Calculated properties

| Formula | Space group | Case | Method | Volume [Å3/atom] | measured |
|---|---|---|---|---|---|
| CoPtSi2 | Pm | pressurized to 3 GPa | GGA-PBEsol | 12.9 | - |
| Ge3Si3N8 | C2 | -3% uniaxial strain along [001] | GGA-PBEsol | 10.4 | - |
| CrMoN2 | P6_3/mmc | - | r²SCAN | 9.0 | - |
| cubic PbHfO3 | Pm-3m | at 3 GPa | GGA-PBEsol | 13.8 | PbHfO3 (Pbam) at ambient pressure: volume = 14.10 Å³/atom (100 K, diffraction) |